Simulation summary

Calculations on Sn7C (Pm) (sheared by +3.6% between the [001] and [010] axes) with SevenNet-l3i5 (machine-learned potential) yield a lowest optical phonon at the zone centre (negative if imaginary) of 29.64 cm⁻¹.

With DFT (PBEsol), we obtain for ordered Hg0.25Mg0.75Te0.25Se0.75 (Amm2) (remark: doubtful) a mean electronic relative permittivity of 7.020 and a long-wavelength refractive index (mean over directions) of 2.650.

With DFT (PBEsol), we obtain for YHfCu4 (P4/mmm) a density of states within about 0.2 eV of the Fermi level of 0.444 states/eV per atom, a shear modulus (Hill average) of 40.53 GPa, a Young's modulus (Hill average) of 109.0 GPa, an elastic constant C11 of 134.9 GPa, an elastic constant C12 of 106.6 GPa and an elastic constant C13 of 99.31 GPa.

When unstrained CdIn2O4 (Fd-3m) is measured, the volume is 13.75 Å³/atom (diffraction). Calculations on spinel CdIn2O4 (ε_biax = -1.2% in the (111) plane) with DFT (PBEsol) yield a volume of 13.7 Å³ per atom.

With PET-OMat-S (machine-learned potential), we obtain for BaTaN3 (Cmcm) a formation energy of -0.86 eV per atom.

Calculations on Mg2SnO4 (Pbam) with DD-r²SCANH yield a calculated smallest direct gap of 6.383 eV.

With r2SCAN meta-GGA, we obtain for ordered Ba0.5Ca0.5Mg3La2 (I4/mmm) a volume of 33.1 Å³ per atom.

With HSE06 hybrid DFT, we obtain for Zr2FeZn (P4/mmm) (remark: doubtful: the run may have ended in a false, metastable or unconverged electronic or spin state) a lowest optical phonon at the zone centre (negative if imaginary) of -250.4 cm⁻¹.

Calculations on Na2InYI6 (R3) with r²SCAN+D3(BJ) yield a volume of 40.1 Å³ per atom.

With DFT (PBEsol), we obtain for CsRb2ReO4 (I-4) a formation energy of -1.68 eV per atom.

Experiment gives unstrained AgGaO2 (α, delafossite, R-3m) a band gap of 2.38 eV. With TASK, we obtain for α-AgGaO2 (R-3m) (ε_biax = -2% in the (0001) plane) a calculated band gap of 1.62 eV.

Calculations on Al6PAs5 (C222) (+1.5% biaxial (001) strain at constant perpendicular cell length) with OFR2 yield an energy relative to the unstrained cell of 4.968 meV/atom and a mean in-plane stress, positive in tension of 2.452 GPa.